We ran r2SCAN on trigonal Sc3HfC2S2 (space group #156) and found that its mean atomic volume is 15.2 Å³ per atom.

When rhombohedral ZnMn4S8 (space group #166) is calculated with r2SCAN, the mean atomic volume is 18.7 Å³ per atom.

When tetragonal Sc4MgRu3 (space group #123) is calculated with r2SCAN, the mean atomic volume is 18.2 Å³ per atom.

We ran r²SCAN+rVV10 on orthorhombic Ba2OSe (space group #62) and found that its mean atomic volume is 31.8 Å³ per atom.

We ran r²SCAN+rVV10 on cubic sodium antimonide (space group #225) and found that its mean atomic volume is 25.6 Å³ per atom. Experimentally, Na3Sb (P63/mmc) has a volume of 29.48 Å³/atom (diffraction).

We ran r²SCAN+rVV10 on monoclinic Ba5SnTe6 (space group #12) and found that its mean atomic volume is 41.4 Å³ per atom.

When monoclinic BaAg6Te4 (space group #8) is calculated with r²SCAN+rVV10, the mean atomic volume is 27.0 Å³ per atom.

When YPt2In (space group P63/mmc) is calculated with r2SCAN, the mean atomic volume is 20.2 Å³ per atom.